Simulation summary

Q: What does HSE give for rhombohedral perovskite KNbO₃?
A: The computed electronic band gap is 3.69 eV.

In experiments on YNbO4 (C2/c), the band gap is 4.1 eV (powder, absorption edge and luminescence excitation).
Task: estimate the AM05 result for YNbO₄ (space group P2/c).
Answer: computed electronic band gap 3.40 eV

Task: estimate the r2SCAN+rVV10 result for ordered WS₁.₅Te₀.₅ (space group P3m1) (-2% axial strain in the [112̄0] direction).
Answer: computed electronic band gap 0.67 eV

Task: estimate the HISS result for Ba₂Rh₂Zn (space group R3̄m) (-2.4% equibiaxial strain in (0001)).
Answer: computed electronic band gap 0.00 eV

Q: What does HSE12s give for MoGeO₂ (space group C2/m) (constrained to the MoSnO₂ lattice)?
A: The computed electronic band gap is 0.00 eV.

Task: estimate the HSE result for MgY₂GeO₆ (space group R3̄).
Answer: computed electronic band gap 6.75 eV

Task: estimate the HSE result for NbMoRhAl (space group P4mm).
Answer: computed electronic band gap 0.00 eV

Q: What does HSE give for LaAgMo₂O₈ (space group I4̄)?
A: The computed electronic band gap is 4.01 eV.

Task: estimate the HSE result for TaNb₃CN (space group Cm) (constrained to the TaMo₃CN lattice).
Answer: computed electronic band gap 0.00 eV

Task: estimate the HISS result for Zr₂TaVN₄ (space group P3m1).
Answer: computed electronic band gap 0.00 eV

Task: estimate the rev-vdW-DF2 result for ordered PtS₁.₅Te₀.₅ (space group P3m1).
Answer: computed electronic band gap 0.00 eV

Q: What does DD-r2SCANH give for PbGe2Te3 (space group Cm) (+1% biaxial strain in the (001) plane)?
A: The computed electronic band gap is 0.84 eV.